Computed values

| formula | space group | case | method | remark | result | measured |
|---|---|---|---|---|---|---|
| hexagonal Ti2PtPdGa2 | P-6m2 | mercury-on-gallium substitution (Hg_Ga) (next to 3 Pd, 2 Pt and 6 Ti), 12.5% Hg-doped | r²SCAN | - | density of states within about 0.4 eV of the Fermi level 0.620 states/eV per atom | - |
| orthorhombic Ti2NbRuAl4 | Pmmm | tungsten-on-niobium substitution (W_Nb), 1 of 4 replaced | r²SCAN | - | lattice constant a 3.957 Å; lattice constant b 3.952 Å; lattice constant c 7.858 Å; mean distance from the doped site to its 12 nearest neighbours 2.811 Å; change in volume per atom -0.796 % | - |
| Pd4Au3Al | I4/mmm | (100) surface, 10.2 Å film | r²SCAN | - | calculated band gap 0.00 eV | - |
| PdIn | Pm-3m | Ca substituting for In, 1 in 16 | r2SCAN+SOC | - | density of states within about 0.4 eV of the Fermi level 0.335 states/eV per atom | - |
| tetragonal Nb4RhPt3(110) slab | P4/mmm | d_slab = 9.9 Å | r2SCAN+SOC | - | work function 4.37 eV | - |
| Ta4Mo3 | P6/mmm | - | r²SCAN | - | density of states within about 0.4 eV of the Fermi level 0.784 states/eV per atom | - |
| hexagonal LiCl | P6_3/mmc | - | PET-OMat-S+D3(BJ) (machine-learned potential) | - | volume 15.8 Å³ per atom | LiCl (Fm-3m): volume = 17.00 Å³/atom (diffraction) |
| trigonal Ti5Co7 | P-3m1 | - | r²SCAN | doubtful | lowest optical phonon at the zone centre (negative if imaginary) 78.26 cm⁻¹ | - |
| tetragonal Ba2Ca2SbBiS(100) slab | I4mm | d_slab = 5.2 Å | HSEsol | - | calculated band gap 1.62 eV | - |
| trigonal Co5Pd3(11-20) slab | P3m1 | d_slab = 5.2 Å | r²SCAN | - | work function 4.58 eV | - |
| orthorhombic Ni5Ge | Cmme | - | r²SCAN | - | lattice constant a 4.989 Å; lattice constant b 6.927 Å; lattice constant c 7.545 Å; density 9.325 g/cm³; mean distance to the nearest neighbour 2.468 Å; shortest distance between two atoms 2.462 Å | - |
| monoclinic LiSO3F | C2/m | freestanding sheet, layer number N = 1 | mBEEF | - | electron affinity 1.80 eV | - |
| Hf2ZrC2N | P3m1 | (11-20) surface, 9.8 Å film | rVV10 | - | density of states within about 0.2 eV of the Fermi level 0.338 states/eV per atom | - |
| monoclinic ordered Sn0.5Ge0.5Se0.5Te0.5 | Pm | neutral selenium antisite on the tellurium site (Se_Te), 32 atoms per supercell | HSE | - | calculated widest gap near the Fermi level 0.212 eV; calculated gap between filled and empty levels 0.212 eV | - |
| tetragonal ScHfCu | I4mm | neutral hafnium self-interstitial (Hf_i), 27-atom host supercell, chemical potentials taken from the elemental phases | r2SCAN+D3(BJ) | - | formation energy 2.56 eV | - |
| rhombohedral CsRb2Ag3Bi2 | R-3m | zinc-on-silver substitution (Zn_Ag), 1 of 12 replaced | r²SCAN | doubtful | substitution energy 0.76 eV | - |